First-principles data

[HSE] HfPtCuZn in F-43m: elastic constant C44 = 42.28 GPa, ν (Hill average) = 0.417, polycrystalline longitudinal sound velocity = 3.833 km/s, transverse elastic wave velocity in the polycrystal = 1.447 km/s, Debye temperature ΘD from the average sound velocity = 195.2 K
[r²SCAN] zincblende magnesium telluride (remark: doubtful: two programs disagree under PBEsol): orientation-averaged linear thermal expansion coefficient αL(300 K) = 5.654 10⁻⁶/K
[GFN1-xTB (tight binding)] Ge3C in C2/m: G_Hill = 49.47 GPa, polycrystalline Young's modulus (Hill) = 126.7 GPa, ν (Hill average) = 0.280, empirically predicted hardness HV = 7.469 GPa, polycrystalline longitudinal sound velocity = 5.547 km/s, transverse elastic wave velocity in the polycrystal = 3.064 km/s
[HSE] cubic MgNZr₃ in Pm3̄m, #221: E_f = -0.77 eV/atom
[optB88-vdW] Nb3Se2Te4 in P3m1: computed bandgap energy = 0.00 eV
[HISS] In7N2P4As in R3m, -2.25% uniaxial strain along [11-20]: strain-induced change in total energy = 3.414 meV per atom, uniaxial stress σ (positive in tension) = -2.204 GPa
[BEEF-vdW] rhombohedral CuRh in R3̄m, #166: E_f = 0.06 eV/atom
[r²SCAN] orthorhombic ordered Sc₀.₂₅Al₀.₇₅N in Amm2, #38: maximum first-shell bond length around scandium = 2.062 Å
[GGA-PBEsol] orthorhombic titanium dioxide (TiO₂) in Pna2₁, #33, [010] axis strained uniaxially by +2%: strain-induced change in total energy = 1.071 meV per atom, uniaxial stress σ (positive in tension) = 0.733 GPa
[GGA-PBEsol] AgZn2GaTe4 in I-42m: minimum optical phonon frequency ω_min at the Γ point (imaginary modes negative) = 41.90 1/cm
[PBEsol+D3] Al2PAs in P-4m2, -2% biaxial strain in the (110) plane: computed bandgap energy = 1.13 eV
[r²SCAN] cubic boron nitride (BN) in F4̄3m, #216, [001] axis strained uniaxially by +1.2% (remark: without LO-TO splitting): highest optical phonon frequency at Γ = 1034 1/cm [experiment: unstrained BN (zinc blende (cubic), F-43m): highest zone-centre phonon 1056 cm⁻¹ (Raman scattering)]
[HSEsol] tetragonal ordered Mg₀.₅Cd₀.₅S in P4/mmm, #123, constrained to the MgCdSe₂ lattice (remark: without LO-TO splitting): highest optical phonon frequency at Γ = 221 1/cm
[LAK] rhombohedral F₆LiOs in R3̄, #148 (remark: doubtful: it includes the strain energy of another functional's geometry): E_f = -2.46 eV/atom
[r²SCAN] FrInTe2 in P63/mmc: atomic volume = 38.8 Å^3/atom
[r²SCAN] Pt2B3 in P63/mmc: atomic volume = 10.8 Å^3/atom